Simulation summary

Crystal; Space group; Case; Functional; Remark; Result; experimental value
In2AlN3; Cmc21; -1% uniaxial strain along [010]; DFT (PBEsol); -; calculated electronic band gap 0.9 eV; -
Cd1 Cu2 O4 Sn1; P-3m1, No. 164; -0.8% (11-20) biaxial strain; DFT-LDA; -; "elastic strain energy 1.239 meV per atom; mean in-plane stress σ_∥ (positive = tensile) -1.638 GPa"; -
Cl1 I1 In2; Amm2, No. 38; +2.4% (001) biaxial strain; LDA (VWN); -; calculated minimum direct band gap 1.269 eV; -
face-centered cubic Au; -; -; DFT (PBE); -; "elastic stiffness constant C44 27.48 GPa; VRH Poisson's ratio 0.435; polycrystalline longitudinal elastic wave velocity v_l 3.018 km/s; isotropic aggregate V_S 1.023 km/s; elastic Debye temperature θ_D 132.4 K"; C44 42 GPa (cubic, single crystal, 296.5 K), Poisson's ratio 0.42 (fcc, as drawn), longitudinal speed of sound 3240 m/s (293 K, hard drawn), transverse speed of sound 1.2 km/s (approximate), Debye temperature 162 K (calorimetric, limit T to 0 K)
O4 Ta1 V1; Cmmm, No. 65; -1.2% uniaxial deformation along [001]; PET-OMat-S (machine-learned potential); -; "elastic strain energy 1.521 meV per atom; uniaxial stress σ (positive in tension) -3.680 GPa"; -
Co1 Fe5 Ni1 Pt1; P4/mmm, No. 123; +0.8% uniaxial deformation along [010]; DFT (PBEsol); -; magnetization M 1.9 μB per atom; -
rhombohedral KNbO3; -; -; optB88-vdW; -; lowest ω_opt(Γ) (< 0 if imaginary) 180.2 1/cm; -
In5Al2N7; C2; -; GFN1-xTB (tight binding); without LO-TO splitting; maximum zone-center phonon frequency (no LO-TO splitting) 489 1/cm; -
rhombohedral BaTiO3; -; +1.6% (0001) biaxial strain; rigid-ion Morse (force field); doubtful; mean atomic volume 13 Å3/atom; unstrained BaTiO3 (R3m): volume 12.85 Å³/atom (diffraction)
TiTaAl2; P4/mmm; -; PET-OMat-S (machine-learned potential); -; mean atomic volume 17 Å3/atom; -
Ga4PAs3; Pmm2; -; MACE-MPA-0+D3(BJ) (machine-learned potential); -; mean atomic volume 22 Å3/atom; -
H6 K2 Pt1; Fm-3m, No. 225; +1.2% (110) biaxial strain; PET-OMat-S (machine-learned potential); -; "elastic strain energy 0.410 meV per atom; mean in-plane stress σ_∥ (positive = tensile) 0.354 GPa"; -
Hf1 N5 Ti3 V1; Cm, No. 8; -; DFT (PBE); -; formation energy per atom -1.6 eV/atom; -
Ti4CoAlN2; P-6m2; +3% uniaxial strain along [0001], other dimensions held; DFT (r2SCAN); -; "density of electronic states g(E) within roughly 0.2 eV on either side of the Fermi level 0.765 states/eV per atom; elastic strain energy 10.89 meV per atom; uniaxial stress σ (positive in tension) 9.486 GPa"; -
As1 F5; I4/m, No. 87; P = 1 GPa; PBE+D3(BJ); without LO-TO splitting; maximum zone-center phonon frequency (no LO-TO splitting) 736 1/cm; -
rutile (TiO2); -; uniaxially strained by +2% along [100], zero transverse strain; DFT (PBEsol); -; "elastic strain energy 3.152 meV per atom; uniaxial stress σ (positive in tension) 5.382 GPa"; -